elpasolite Cs2NaYbF6: calculated and measured properties

Lattice constant a: calculated: HSE06 9.035 Å | expt.: 9.016 Å (powder X-ray diffraction)